formula & space group & system & theory & remark & result & experimental value \\
\hline
L21 Co₂FeGe & - & - & r2SCAN+D4 & - & Co spin magnetic moment ms 1.54 μ_B; Fe spin magnetic moment ms 3.11 μ_B & ordered moment = 2.56 μB (for Fe, 5 K, powder neutron diffraction) \\
chalcopyrite copper indium sulfide & I4̄2d & r²SCAN-relaxed geometry & DD-RSH-CAM with spin-orbit coupling & - & calculated VBM–CBM gap 1.63 eV & band gap = 1.55 eV (chalcopyrite, direct) \\
potassium iodide & Fm3̄m & - & revPBE & - & lattice parameter a 7.393 Å & a = 7.07 Å \\
rock-salt SmTe & Fm-3m & 4f electrons in the valence, on the r2SCAN+U structure & r2SCAN0 & - & calculated VBM–CBM gap 1.72 eV & band gap = 0.63 eV \\
stibnite antimony trisulfide & - & - & r2SCAN+rVV10 & without LO-TO splitting & top zone-centre optical mode 344 cm-1 & - \\
Ca3Cr2Si3O12 & Ia-3d & - & r2SCAN+U & - & lattice parameter a 12.008 Å & a = 11.999 Å (garnet, 299 K, X-ray diffraction) \\
Ce₇Ni₃ & P6₃mc & - & vdW-DF-cx & it relaxed far from the starting structure & net magnetic moment μ 0.00 μB/atom & - \\
lithium fluoride & - & - & revPBE & - & formation energy per atom -2.83 eV/atom & formation enthalpy = -613 kJ/mol (NaCl type, 298 K) \\